DFT results

Cs2AgVS4 (Fddd), (010) surface, 7.0 Å film by LDA → electron affinity 3.1 eV
cinnabar-phase CdTe, vanadium dopant on a Cd site, 1/12 substitution by r²SCAN → lattice constant a 4.484 Å, lattice constant c 10.49 Å, mean distance from the doped site to its 4 nearest neighbours 2.898 Å, change in volume per atom -2.901 %
L12 CrPt3, Ta dopant on a Pt site (Ta_Pt), 1/24 substitution by HSE06 → density of states within about 0.4 eV of the Fermi level 0.532 states/eV per atom, spin polarisation near the Fermi level 23.04 %, net spin moment of the cell 28.96 μB, largest spin moment on one atom 3.410 μB
Ir3Ru (110) (P4/mmm, No. 123), thickness t = 5.7 Å by PBEsol (remark: doubtful) → density of states within about 0.2 eV of the Fermi level 1.252 states/eV per atom
Mo2BC (Cmcm), (001) surface, 9.1 Å film by HSE06 (remark: doubtful: it includes the strain energy of another functional's geometry) → surface energy 3.2 J/m²
CdIn2O4 (I41/amd, No. 141), Te dopant on a Cd site (Te_Cd), 1/4 substitution by LDA → net spin moment of the cell 0.077 μB, largest spin moment on one atom 0.024 μB
IrTiZn2 (100) (P21/m, No. 11), thickness t = 9.9 Å by PBEsol → surface energy 1.5 J/m²
NiPdPt2S8 (C2/m, No. 12) by LDA (remark: doubtful: it includes the strain energy of another functional's geometry) → energy of formation -0.5 eV per atom
2H ε-GaSe by HSE06 → calculated widest gap near the Fermi level 1.345 eV, calculated gap between filled and empty levels 1.345 eV [measured: band gap 2.1 eV (layered bulk, photoluminescence)]
Pd4CuSn (C2/m), (010) surface, 17.2 Å film by SOGGA → density of states within about 0.2 eV of the Fermi level 0.490 states/eV per atom
Bi2O5Sr2 (P21/c, No. 14), neutral vacant O site (Va_O) (site 2 of 3), 36-site supercell, all Δμ = 0 relative to the elemental phases by PBEsol → defect formation energy 3.4 eV
MgAgSe2O6 (C2/m), Sb substituting for Se, 1 in 6 by PBEsol (remark: doubtful: the average over energy may be far from the value at the Fermi level itself, and can even change the other way) → density of states within about 0.4 eV of the Fermi level 0.289 states/eV per atom